Task: estimate the PBEsol result for PdCoNi2Ge2 (P-6m2).
Answer: atomic volume 12 A^3/atom

Task: estimate the HSE06+D3(BJ) result for ordered GaScSe1.5Te1.5 (P2/m).
Answer: formation energy per atom -1.0 eV/atom

Q: What does PBE0 give for ordered Sn0.5Ge0.5Se0.125S0.125Te0.75 (P-1) (+2.4% biaxial strain in the (001) plane)?
A: The calculated lowest direct band-gap energy E_dir is 0.965 eV.

Q: What does rVV10 give for C22H25Br2NO2S2Ge (P-1)?
A: The atomic volume is 11 A^3/atom.

Q: What does EV93 give for Y2CuAgO4 (P-6m2)?
A: The electron effective mass is 0.86 m₀.

Q: What does SevenNet-0 (machine-learned potential) give for Hf6C2B (P-31m) (P-31m order with 67% unlike pairs)?
A: The atomic volume is 17 A^3/atom.

Task: estimate the LDA result for C7H4Br2O (P21/m) (+3% biaxial strain in the (010) plane).
Answer: electron effective mass 4.31 m₀

Task: estimate the rev-vdW-DF2 result for RhSbSe4 (C2/m) (remark: doubtful: it includes the strain energy of another functional's geometry).
Answer: formation energy per atom -0.3 eV/atom

Task: estimate the r2SCAN result for SnO2 (Fd-3m).
Answer: atomic volume 15 A^3/atom
Experiment gives SnO2 (P42/mnm) a volume of 11.92 Å³/atom (diffraction).

Task: estimate the MACE-MPA-0 (machine-learned potential) result for ordered Si0.1Ge0.9 (I-4m2).
Answer: G_H 43.28 GPa, E_Hill 108.9 GPa, C11 140.8 GPa, C12 29.57 GPa, C13 54.87 GPa and C33 116.0 GPa

Q: What does LC-ωPBE give for La3O4At (P4/mmm)?
A: The optical absorption threshold at 10 per micron is 9.806 eV, the R at 589 nm is 7.764 %, the n(589 nm) is 1.772, the extinction coefficient k at 589 nm is 0.000, the n(193 nm) is 1.909 and the extinction coefficient k at 193 nm is 0.000.

Task: estimate the PBEsol result for MgCu2SiS4 (I-42m).
Answer: a-axis length 5.376 angstrom, c 10.12 angstrom, ρ_calc 3.495 g/cm3 and avg. NN distance r_NN 2.218 angstrom
Experiment gives MgCu2SiS4 (orthorhombic, Pmn21) a density of 3.392 g/cm³ (from X-ray cell).